HSE run on lead iron tantalate (space group P4/mmm, No. 123), biaxially strained by -3.6% in the (110) plane, cell otherwise fixed (remark: not the ground state) finished: largest spin moment on one atom = 4.248 μB [expt.: unstrained Pb2FeTaO6 (alloy, R3m): ordered moment 3.08 μB (for Fe, 10 K, neutron powder diffraction)]
rev-vdW-DF2 run on HfVBr6 (space group P-31m), spins 120° spiral finished: largest spin moment on one atom = 2.418 μB, energy relative to the parallel start = -49.45 meV per V atom